Relaxed structures from a DFT study of SiGe (F-43m) with Pb on 1.56% of the Si sites (3.7×10²⁰ cm⁻³); ordered alloy, periodic array of neutral dopants, at the undoped r2SCAN lattice

They can include metastable forms, forms that only their symmetry keeps from distorting, and reference structures, such as a clean host or a free molecule. Many lattices were held, and may come from another functional.

A doped cell (64 Ge, 1 Pb and 63 Si atoms), relaxed in r2SCAN on the undoped crystal's lattice:
128
Lattice="0 11.0936 11.0936 11.0936 0 11.0936 11.0936 11.0936 0" pbc="T T T"
Ge 0 0 0
Ge 2.774 2.773 0.001
Ge 5.546 5.548 0.001
Ge 8.321 8.32 0.001
Si 1.386 1.388 1.388
Si 4.16 4.16 1.387
Si 6.933 6.933 1.387
Si 9.706 9.708 1.388
Ge 2.774 0.001 2.773
Ge 0.001 2.776 2.776
Ge 5.547 2.773 2.773
Ge 2.774 5.548 2.773
Ge 8.32 5.547 2.773
Ge 5.546 8.32 2.773
Ge 11.093 8.32 2.773
Ge 8.317 11.093 2.776
Si 4.16 1.387 4.16
Si 1.391 4.16 4.16
Si 6.933 4.16 4.16
Si 4.16 6.933 4.16
Si 9.707 6.933 4.16
Si 6.933 9.703 4.16
Si 12.48 9.707 4.157
Si 9.739 12.448 4.162
Ge 5.546 0.001 5.548
Ge 2.774 2.773 5.548
Ge 8.32 2.773 5.547
Ge 0.001 5.544 5.544
Ge 5.547 5.547 5.547
Ge 11.093 5.548 5.548
Ge 2.774 8.32 5.547
Ge 8.321 8.32 5.548
Ge 13.849 8.338 5.547
Ge 5.55 11.093 5.544
Ge 11.111 11.076 5.547
Ge 8.443 13.744 5.67
Si 6.933 1.387 6.933
Si 4.16 4.16 6.933
Si 9.707 4.16 6.933
Si 1.386 6.933 6.933
Si 6.934 6.933 6.933
Si 12.479 6.934 6.934
Si 4.161 9.708 6.933
Si 9.708 9.705 6.934
Si 15.253 9.708 6.934
Si 12.482 12.48 6.934
Si 6.936 12.448 6.966
Si 9.739 15.252 6.966
Ge 8.321 0.001 8.32
Ge 5.546 2.773 8.32
Ge 11.093 2.773 8.32
Ge 2.774 5.547 8.32
Ge 8.321 5.548 8.32
Ge 13.849 5.547 8.338
Ge 0 8.32 8.32
Ge 5.546 8.32 8.32
Ge 11.093 8.32 8.32
Ge 16.64 8.338 8.338
Ge 2.774 11.094 8.32
Ge 8.32 11.076 8.338
Ge 13.867 11.094 8.32
Ge 5.55 13.87 8.321
Ge 11.111 13.867 8.338
Ge 8.317 16.637 8.321
Si 9.706 1.388 9.708
Si 6.933 4.16 9.703
Si 12.48 4.157 9.707
Si 4.161 6.933 9.708
Si 9.708 6.934 9.705
Si 15.253 6.934 9.708
Si 1.387 9.707 9.707
Si 6.931 9.707 9.707
Si 12.48 9.707 9.707
Si 18.03 9.707 9.707
Si 4.161 12.481 9.706
Si 9.708 12.48 9.708
Si 15.253 12.48 9.705
Si 6.933 15.254 9.711
Si 12.48 15.257 9.707
Si 9.706 18.026 9.706
Ge 8.317 2.776 11.093
Ge 5.55 5.544 11.093
Ge 11.111 5.547 11.076
Ge 2.774 8.32 11.094
Ge 8.32 8.338 11.076
Ge 13.867 8.32 11.094
Ge 5.546 11.094 11.094
Ge 11.093 11.094 11.094
Ge 16.64 11.076 11.076
Ge 8.321 13.866 11.094
Ge 13.849 13.867 11.076
Ge 11.093 16.641 11.094
Si 9.739 4.162 12.448
Si 6.936 6.966 12.448
Si 18.025 12.448 12.448
Si 15.221 15.252 12.448
Si 12.482 6.934 12.48
Si 4.161 9.706 12.481
Si 9.708 9.708 12.48
Si 15.253 9.705 12.48
Si 6.934 12.48 12.48
Si 12.479 12.48 12.48
Si 9.707 15.254 12.48
Si 12.481 18.026 12.481
Ge 8.443 5.67 13.744
Ge 16.517 13.744 13.744
Ge 5.55 8.321 13.87
Ge 11.111 8.338 13.867
Ge 8.321 11.094 13.866
Ge 13.849 11.076 13.867
Ge 11.093 13.866 13.866
Ge 13.866 16.637 13.87
Si 9.739 6.966 15.252
Si 6.933 9.711 15.254
Si 12.48 9.707 15.257
Si 15.221 12.448 15.252
Si 9.707 12.48 15.254
Si 12.476 15.254 15.254
Pb 18.027 15.254 15.254
Si 15.221 18.06 15.256
Ge 8.317 8.321 16.637
Ge 11.093 11.094 16.641
Ge 13.866 13.87 16.637
Ge 16.517 16.764 16.764
Si 9.706 9.706 18.026
Si 12.481 12.481 18.026
Si 15.221 15.256 18.06
Si 18.025 18.06 18.06
